Mn4Pt4Ni in I4/mmm by PBEsol (remark: not the ground state) => density 14.33 g/cm³, mean distance to the nearest neighbour 2.640 Å, lattice constant a 8.026 Å, lattice constant c 3.810 Å, mean distance from the Mn site to its 12 nearest neighbours 2.696 Å
Al1 Nb1 Ti2 in P4/mmm by MACE-MPA-0 (machine-learned potential) => energy of formation -0.2 eV per atom
Sr4PbO5 in I4 by SevenNet-0 (machine-learned potential) => shear modulus (Hill average) 41.28 GPa, Young's modulus (Hill average) 104.8 GPa, elastic constant C11 133.5 GPa, elastic constant C12 52.53 GPa, elastic constant C13 45.02 GPa, elastic constant C33 128.5 GPa
Ca1 H2 in Fm-3m by HSE06 => energy of formation -0.6 eV per atom [experimental value: Ca1 H2 (orthorhombic, C29 type, Pnma): formation enthalpy = -45.1 kcal/mol, or -0.652 eV/atom]
C12H36Cl12O6S6Tc3 in P-1, at 3 GPa by HSE06 => largest spin moment on one atom 2.266 μB
Co1 Mn1 Ni4 in Pmmm by MACE-MPA-0 (machine-learned potential) => energy of formation 0.0 eV per atom
Mn1 Rh2 Ti1 in P4/mmm, on the lattice of TiMnCo2 by PBEsol => density of states within about 0.2 eV of the Fermi level 0.749 states/eV per atom, mean Fermi velocity 3.693 10⁵ m/s, spin polarisation near the Fermi level 3.59 %, largest spin moment on one atom 3.184 μB, magnetocrystalline anisotropy (positive for an easy axis) -0.034 meV/atom, magnetocrystalline anisotropy per volume (positive for an easy axis) -0.453 MJ/m³
Ba2 Bi1 Li2 Sb1 in Imma by HSE06 => longest distance from Bi to its first shell of neighbours 2.992 Å
Au4 Ge1 Sb3 in Pm-3m by r2SCAN => energy of formation 0.0 eV per atom
Ag3Ni2F7 in I4/mmm, at 16 GPa by PBEsol => largest spin moment on one atom 1.677 μB
palmierite-type Ba3Nb2O8 in R-3m by mBJ => calculated smallest direct gap 5.813 eV
V3HgN2 in P63/mmc by SevenNet-0 (machine-learned potential) => shear modulus (Hill average) 20.49 GPa, Young's modulus (Hill average) 59.16 GPa, elastic constant C11 231.3 GPa, elastic constant C12 207.8 GPa, elastic constant C13 131.0 GPa, elastic constant C33 206.4 GPa
SnHfGe2 in Pmc21 by mBEEF (remark: doubtful: it includes the strain energy of another functional's geometry) => energy of formation 0.1 eV per atom
Ni3GeSe4 in Pc by HSE06 => calculated band gap 0.0 eV
Fe1 Pd4 Zn1 in P4/mmm, +3.6% shear strain between [110] and [001] by PET-OMat-S (machine-learned potential) (remark: not the ground state) => energy relative to the unstrained cell 4.726 meV/atom, shear stress 2.902 GPa
Al7 P1 Sb6 in I-4m2 by r2SCAN => hole mass (harmonic mean over directions) 0.221 m_e
Cu8AgAu in P2/m, on the lattice of Pt8AgAu by r2SCAN => mean distance to the nearest neighbour 2.639 Å, mean distance from the Cu site to its 12 nearest neighbours 2.770 Å
Tl4C2Te5Se in C2 by vdW-DF => calculated band gap 0.8 eV
Na2BaMnP2O8 in P-3m1 by HSE06 => lattice constant a 5.416 Å, lattice constant c 7.065 Å, density 3.962 g/cm³, mean distance to the nearest neighbour 1.779 Å [experimental value: a = 5.376, c = 7.1 Å (trigonal, triangular Mn layers, single crystal X-ray diffraction)]
Pd1 Pt5 V4 in P4/mmm by HSE06 => calculated band gap 0.0 eV
C2 Hg1 N2 Te2 in Cmce by mBEEF => calculated band gap 0.0 eV
Al5 As6 Ga1 in Pmm2, -1.2% biaxial strain in the (001) plane by GFN1-xTB (tight binding) => energy relative to the unstrained cell 1.648 meV/atom, mean in-plane stress, positive in tension -1.013 GPa
Ti5Sb in Cmmm by mBEEF => density of states within about 0.2 eV of the Fermi level 1.110 states/eV per atom
Ca2NCl in R-3m, +4.5% shear strain between [1-100] and [11-20] by PBEsol => energy relative to the unstrained cell 5.684 meV/atom, shear stress 2.174 GPa
LaSc2Si4 in Immm by r2SCAN => density of states within about 0.2 eV of the Fermi level 0.415 states/eV per atom
Au1 Ba1 Ge3 in I4mm by PBEsol => density of states within about 0.2 eV of the Fermi level 0.239 states/eV per atom
Bi4 Cs4 Hg1 Rb4 Zn1 in C2/m by HSE06 => lattice constant a 21.56 Å, lattice constant b 6.477 Å, lattice constant c 11.23 Å, density 4.252 g/cm³, mean distance to the nearest neighbour 3.379 Å, β of the conventional cell 100.1 °
Ni4 O8 Si1 Sn1 in F-43m, spins up-up-down-down by r2SCANh => net moment 0.0 μB per atom
Pt2 S6 Ti1 in R-3, at 1.5 GPa by rev-vdW-DF2 => calculated band gap 0.4 eV
Cr1 Rh5 in Cmmm by MACE-MPA-0 (machine-learned potential) => shear modulus (Hill average) 148.0 GPa, Young's modulus (Hill average) 374.8 GPa, Poisson's ratio (Hill average) 0.267, longitudinal speed of sound in a polycrystal 6.426 km/s, transverse speed of sound in a polycrystal 3.625 km/s, elastic Debye temperature 499.0 K
AgPdAu2In in P3m1 by PBEsol => volume 19 Å³ per atom
Co3 Fe1 Ti4 in I4/mmm, I4/mmm order with 50% unlike pairs by PBEsol => density 6.997 g/cm³, mean distance to the nearest neighbour 2.532 Å, lattice constant a 4.146 Å, lattice constant c 23.42 Å